DFT results

Compound; Symmetry; System; Theory; Remark; Result; measured
Ba3Rh6Zn2Cd; C2/m; -; DFT-PBEsol; doubtful: it relaxed to a cell whose proportions differ from the given one's by over 8%; "polycrystalline longitudinal sound velocity 3.963 km s⁻¹; transverse elastic wave velocity in the polycrystal 2.001 km s⁻¹; elastic Debye temperature θD 233.0 K"; -
Pt3TeS2Se3; #8; -; rev-vdW-DF2; -; N(E) within ~0.4 eV of EF 0.233 states/eV per atom; -
Au3Hf; #139; -; DFT-HSE06; -; E_form -0.4 eV per atom; -
PdTiGe; #216; +1.5% biaxial strain in the (110) plane; DFT-HSE06; -; calculated band gap 0.9 eV; -
half-Heusler BiRhZr; -; on the lattice of ZrRhSb; TPSSh; -; calculated band gap 1.4 eV; -
rock-salt SrS; -; +1.6% uniaxial strain along [111]; mBEEF; -; atomic volume 28 Å^3/atom; unstrained SrS (Fm-3m): volume = 27.27 Å³/atom (diffraction)
Al2InB2N5; #44; +1.5% uniaxial strain along [001]; DFT-HSE06; -; "first-shell N bond distance (max.) 2.107 Å; average transverse strain -0.447 %"; -
Rh2YLa; #6; -; DFT-HSE06; -; atomic volume 22 Å^3/atom; -
CoNi3Si8; Pm-3m; -0.75% uniaxial strain along [110]; DFT (LDA); -; atomic volume 13 Å^3/atom; -
Ru2Si; #225; -; DFT-PBEsol; -; atomic volume 14 Å^3/atom; -
LaNiZnSi; R3m; -; DFT-r2SCAN; -; calculated band gap 0.0 eV; -
B20 FeSi; -; -; MS-B86bl; -; atomic volume 11 Å^3/atom; -
Rh2Cd; #227; -; DFT-r2SCAN; -; atomic volume 16 Å^3/atom; -
ZnAl2SnN4; I-4; -; AM05; -; calculated band gap 1.8 eV; -
Cd5Se3Te2; #160; -1.5% uniaxial strain along [0001]; N12; -; atomic volume 31 Å^3/atom; -
GaSe; #12; -; DFT (LDA); -; atomic volume 23 Å^3/atom; GaSe (P63/mmc): volume = 24.24 Å³/atom (diffraction)